* rhombohedral lead cadmium telluride PbCdTe₂ (R3̄m, no. 166), neutral Pb-on-Te antisite defect, 28-atom supercell: DFT-PBE DOS within ~0.4 eV of E_F 0.238 states/eV per atom
* orthorhombic Cs₂SnCl₃I₃ (Fmm2, no. 42): DFT-PBE cell parameter a 11.37 angstrom, b-axis length 11.53 angstrom, lattice parameter c 11.71 angstrom, calculated density 3.773 g/cc, mean NN distance 2.969 angstrom, average distance between each Cl atom and its closest neighbour 2.501 angstrom
* monoclinic sodium vanadium oxide NaV₃O₈ (P2₁/m, no. 11), neutral O-site vacancy (site 6 of 8), 48-atom supercell: DFT-PBEsol net spin magnetisation per cell 2 Bohr magnetons
* 1T-HfSe2 (P-3m1), sheet, 2 layers: DFT (LDA) valence band maximum below the vacuum level 5.67 eV
* InSb-I, Ge atom occupying a Sb lattice site, 1-in-16 replacement: DFT-PBEsol cell parameter a 6.490 angstrom, average distance from the dopant site to its 4 nearest neighbors 2.625 angstrom, relative variation of the volume per atom -1.361 %
* MnBi2Te4 (R-3m): PBE+D3(BJ) calculated maximum bandgap in the neighbourhood of the Fermi energy 0.299 eV, calculated E_LUMO − E_HOMO 0.299 eV; vs lab value: band gap 0.17 eV (single crystal, 30 K, infrared interband onset)
* trigonal gallium aluminum nitride GaAl₅N₆ (101̄0) surface (P31m, no. 157), 14.1 Å thick layer: WC calculated band gap 3.04 eV
* PbTe (Fm-3m), Sb substituting for Te, 1 in 16: BLYP (remark: doubtful: it includes the strain energy of another functional's geometry) substitution energy 1.48 eV